DFT results

| Compound | Symmetry | System | Theory | Volume per atom [Å³ per atom] | experiment |
|---|---|---|---|---|---|
| tetragonal Lu2Hf2Ni3As8 | P-4m2 | - | DFT-PBE | 17.7 | - |
| rhombohedral As2Te2S | R3m | - | SevenNet-l3i5+D3(BJ) (machine-learned potential) | 23.6 | - |
| orthorhombic Nb2WRuO8 | Cmm2 | (001) biaxial strain, ε = -1% | PET-OMat-S (machine-learned potential) | 11.8 | - |
| delafossite LaCuO2 | R-3m | (0001) biaxial strain, ε = +0.75% | MACE-MPA-0 (machine-learned potential) | 18.6 | unstrained LaCuO2 (R-3m): volume = 18.10 Å³/atom (diffraction) |